| Crystal | Symmetry | Case | measured | Method | Cell volume per atom [Å³/atom] |
|---|---|---|---|---|---|
| ilmenite zinc metastannate | - | uniaxial strain ∥ [0001]: -2% | - | HSE06 | 11.3 |
| NbPt₃ | Pmmn | - | NbPt3 (P21/m): volume = 15.35 Å³/atom (diffraction) | PET-OMat-S (machine-learned potential) | 16.0 |
| Hf2TiVO8 | Pmmn | - | - | SevenNet-l3i5 (machine-learned potential) | 11.6 |
| MnPt₂Sb | I4/mmm | - | - | PBEsol | 16.1 |
| TiCu₇ | P6̄m2 | - | - | EAM (force field) | 12.7 |
| CuPt-ordered InGaAs2 | R3m | - | - | PBEsol | 25.5 |
| Ba₂NiCu₃Si₂ | P3m1 | - | - | SG4 | 20.3 |
| LiYbO2 | R-3m | - | - | HSEsol | 11.2 |
| InAl₂C | P6₃/mmc | - | - | vdW-DF-C09 | 15.0 |
| Sr₃MoO₆ | C2/m | - | - | HSE06 | 14.8 |
| ordered LaGe₀.₂₅Si₀.₇₅ | Pmm2 | -1.5% equibiaxial strain in (001) | - | r2SCAN | 25.6 |
| PdNi2InSb | P3m1 | +3% biaxial strain in the (0001) plane | - | r2SCAN | 17.0 |
| Zr6GaP2 | P-62m | - | - | PBEsol | 18.8 |
| Fe₄PtPd | F4̄3m | parallel spins | - | PBEsol | 12.3 |
| Li₄CdN₂ | C2/m | - | - | MACE-MPA-0 (machine-learned potential) | 11.4 |
| Ti₄AuC₂As | P6̄m2 | uniaxial strain ∥ [112̄0]: +4.5% | - | r2SCAN | 13.8 |